[r2SCAN] cubic cesium strontium chloride: atomic volume = 36 Å3/atom
[PBE] C15 ScCo2: largest local moment = 1.13 μ_B, magnetization = 0.51 T, magnitude of the spin polarisation of the Fermi-level density of states = 52 %, energy of the lowest non-ferromagnetic order relative to the ferromagnetic state = 20 meV per magnetic atom
[r²SCAN+rVV10] Cs2CuVS4 (space group #15): total magnetic moment per atom = 0.0 μ_B/atom
[r²SCAN+rVV10] Rb2NaAu3As2 (space group #160): mass per unit volume = 7.26 g/cm³, formation energy with respect to competing phases = 20 meV per atom, atomisation energy per atom = 3.04 eV per atom
[r²SCAN+rVV10] As (space group Cmce): atomic volume = 24 Å3/atom; vs experimental value: volume 22.13 Å³/atom (diffraction)
[r2SCAN] SrNiSi3 (space group #107): atomic volume = 17 Å3/atom
[r2SCAN] YNiGe (space group #62): incompressibility = 112 GPa
[r2SCAN] V8N (space group #136): formation energy per atom = -0.4 eV per atom
[r2SCAN] ScMgGa (space group #189): mass per unit volume = 3.74 g/cm³, formation energy with respect to competing phases = 159 meV per atom, atomisation energy per atom = 3.18 eV per atom, total density of states (TDOS) at EF = 0.54 per eV per atom
[r2SCAN] Na9Fe3S8 (space group #8): mass per unit volume = 2.33 g/cm³, formation energy with respect to competing phases = 45 meV per atom, atomisation energy per atom = 3.43 eV per atom
[PBE] Hf3Ta2Ir3 (space group #193): atomic volume = 18 Å3/atom
[r2SCAN] Li6Pt2Sn (space group #166): calculated E_gap = 0.0 eV
[PBE] Na2Au3In (space group #166): total magnetic moment per atom = 0.0 μ_B/atom
[r2SCAN] CdSiF6 (space group #225): mass per unit volume = 3.55 g/cm³, atomisation energy per atom = 4.44 eV per atom
[PBE] PdI4Cl2 (space group #109): total magnetic moment per atom = 0.0 μ_B/atom
[r2SCAN] TaCoGa8 (space group #221): G = 60 GPa, Young's modulus = 148 GPa